Measurements on AlCu (body-centered orthorhombic) find a density of 5.13 g/cm³. rhombohedral intermetallic AlCu (space group R-3m) was studied in PBEsol, where its ρ equals 5.642 g cm⁻³, its average nearest-neighbor distance ⟨dNN⟩ equals 2.582 Å, its lattice parameter along the a axis equals 2.748 Å, its unit cell dimension c equals 12.23 Å and its average Al-site bond length (12 nearest neighbors) equals 2.665 Å.

In experiments on Fe4O5 (Cmcm), a = 2.891, b = 9.802, c = 12.58 Å (orthorhombic, N=3 member, X-ray diffraction, on the paper's own axes). orthorhombic iron oxide Fe4O5 (space group Cmcm) was studied in PBEsol, where its lattice parameter along the a axis equals 2.805 Å, its cell parameter along the b axis equals 9.555 Å, its unit cell dimension c equals 12.47 Å, its ρ equals 6.029 g cm⁻³ and its average nearest-neighbor distance ⟨dNN⟩ equals 1.949 Å.

Within PBE0@PBE, trigonal Mo4S3Se5 (space group P3m1) is found to have a calculated band-gap energy of 1.6 eV.

When CaGa2Se4 (Fddd) is measured, the volume is 25.00 Å³/atom (diffraction). CaGa2Se4 (space group I-4) was studied in r2SCAN, where its atomic volume equals 27 Å3/atom.